DFT results

cubic Hf-Re-Os compound Hf2ReOs (Fm-3m) was studied in r2SCAN meta-GGA, where its computed Eg equals 0.00 eV.

Within DD-r2SCANH with spin-orbit coupling, orthorhombic ZnMoO4·H2O (Fddd) is found to have a computed Eg of 7.80 eV.

Within DD-r2SCANH with spin-orbit coupling, triclinic TaS2Cl2 (P-1) is found to have a computed Eg of 2.99 eV.

Ca2Mg2CuP3 (P63/mmc) was studied in DD-r2SCANH with spin-orbit coupling, where its computed Eg equals 1.28 eV.

Ba2Cu2ThTe5 (C2/m) was studied in HSE06 hybrid DFT, where its computed Eg equals 0.71 eV.

Within HSE06 hybrid DFT, monoclinic KYSiS4 (P21) is found to have a computed Eg of 3.87 eV.

Within r2SCAN+rVV10, BeGaAlTe4 (I-4) is found to have a computed Eg of 1.27 eV.

Within r2SCAN meta-GGA, trigonal gallium telluride (Ga4Te) (P-3m1) is found to have a computed Eg of 0.00 eV.

trigonal nickel zirconium sulfide (NiZrS2) (P3m1) was studied in HSE06 hybrid DFT, where its computed Eg equals 0.65 eV.

Within HSE06 hybrid DFT, tetragonal CaLa2S3F2 (P4/nmm) is found to have a computed Eg of 2.23 eV.

chalcopyrite copper aluminium ditelluride was studied in HSE06 hybrid DFT, where its computed Eg equals 2.27 eV. Experimentally, it has a band gap of 2.06 eV (chalcopyrite, 300 K).

Within r2SCAN meta-GGA, hexagonal titanium niobium germanide (Ti2Nb3Ge3) (P63/mcm) (treated as non-magnetic) is found to have a computed Eg of 0.00 eV.

rhombohedral strontium tin selenide (Sr3SnSe4) (R-3m) (start: r²SCAN) was studied in GW (G₀W₀@r2SCAN), where its computed Eg equals 2.52 eV.

Within HSE06 hybrid DFT, cubic Rb2TaSbO6 (Fm-3m) is found to have a computed Eg of 3.94 eV.

Within DD-r2SCANH with spin-orbit coupling, anti-CdCl2-type dicesium oxide (R-3m) is found to have a computed Eg of 3.15 eV. When it is measured, the band gap is 2.0 eV (n-type).

Within DFT (PBE), inverse perovskite Ba3PbO (Pm-3m) is found to have a computed Eg of 0.00 eV.

monoclinic cesium tin oxide (Cs2SnO2) (P21/m) was studied in DD-r2SCANH with spin-orbit coupling, where its computed Eg equals 3.36 eV.

Within DD-r2SCANH, orthorhombic beryllium diphosphate (Pmn21) is found to have a computed Eg of 11.16 eV.

artroeite (PbAl(OH)2F3) was studied in DD-r2SCANH with spin-orbit coupling, where its computed Eg equals 7.28 eV.

eulytite (bismuth orthosilicate) was studied in G0W0 with spin-orbit coupling, where its computed Eg equals 5.55 eV. Experiment gives it an optical gap of 4.35 eV (single crystal, transmission cut-off wavelength).

tetragonal titanium aluminum antimonide (Ti5AlSb2) (I4/mcm) was studied in r2SCAN meta-GGA, where its computed Eg equals 0.00 eV.

Within r2SCAN meta-GGA, tetragonal calcium uranium cobalt silicide (CaUCoSi6) (P4mm) is found to have a computed Eg of 0.00 eV.

Within r2SCAN+rVV10, tetragonal calcium hafnium zirconium antimonide (Ca2HfZrSb2) (P-4m2) is found to have a computed Eg of 0.00 eV.

trigonal barium gallium hydride (BaGa2H2) (P-3m1) was studied in HSE06 hybrid DFT, where its computed Eg equals 0.00 eV.

Within r2SCAN+U, NaMoO3 (Pm-3m) is found to have a computed Eg of 0.00 eV.

orthorhombic gallium aluminum oxide (GaAlO3) (Pna21) was studied in HSE06 hybrid DFT, where its computed Eg equals 5.36 eV. When GaAlO3 (alloy, R-3c) is measured, the band gap is 6.45 eV (film, XPS energy-loss onset).

Within HSE06 hybrid DFT, orthorhombic Cs2Al2Si3O10 (Fdd2) is found to have a computed Eg of 6.59 eV.

Within HSE06 hybrid DFT, hexagonal silver magnesium tantalum oxide (Ag3Mg2TaO6) (P6322) is found to have a computed Eg of 2.92 eV.

InTiSeBr5 (P2) was studied in HSE06 hybrid DFT, where its computed Eg equals 1.64 eV.

tetragonal La-Ru-Sn compound LaRuSn (P4/nmm) was studied in r2SCAN meta-GGA, where its computed Eg equals 0.00 eV.

Within r2SCAN+rVV10, tetragonal strontium pernitride (I4/mmm) is found to have a computed Eg of 0.00 eV.

orthorhombic Tb-Mg-Ni compound TbMgNi (Cmcm) was studied in DFT (PBEsol) (remark: 4f levels left out), where its computed Eg equals 0.00 eV.